DFT results

We ran r²SCAN+rVV10 on Ga₂OSe₂ (Cmc2₁) and found that its rigidity modulus is 23 GPa and its modulus of elasticity is 53 GPa.
When YMgPt₂ (P4/mmm) is calculated with r2SCAN meta-GGA, the cell volume per atom is 18.5 Å3/atom.
We ran r2SCAN meta-GGA on the (202̄1) surface plane of CrRh₃ (P6₃/mmc) and found that its workfunction is 4.76 eV.
We ran r²SCAN with the coupling to phonons on Mo₄TcSiB₂ (I4/mcm) (spin-orbit: if heavy) and found that its r2SCAN electronic specific heat coefficient γ, including any spin-orbit correction is 27.04 mJ/(mol K²).
We ran HSE06 hybrid DFT on NH₄AlGeO₄ (Cc) and found that its computed bandgap is 5.79 eV.
When LiAlTiO₄ (Imma) is calculated with r²SCANh, the net magnetic moment μ is 0.00 μB per atom.
We ran r2SCAN meta-GGA on CaZnTaN₃ (Cc) and found that its cell volume per atom is 14.4 Å3/atom.
When Ag₆GeO₄(SO₄) (I4₁/amd) is calculated with r2SCAN meta-GGA, the cell volume per atom is 13.9 Å3/atom. Experimentally, Ag6GeO4(SO4) (I41/amd) has a volume of 14.42 Å³/atom (diffraction).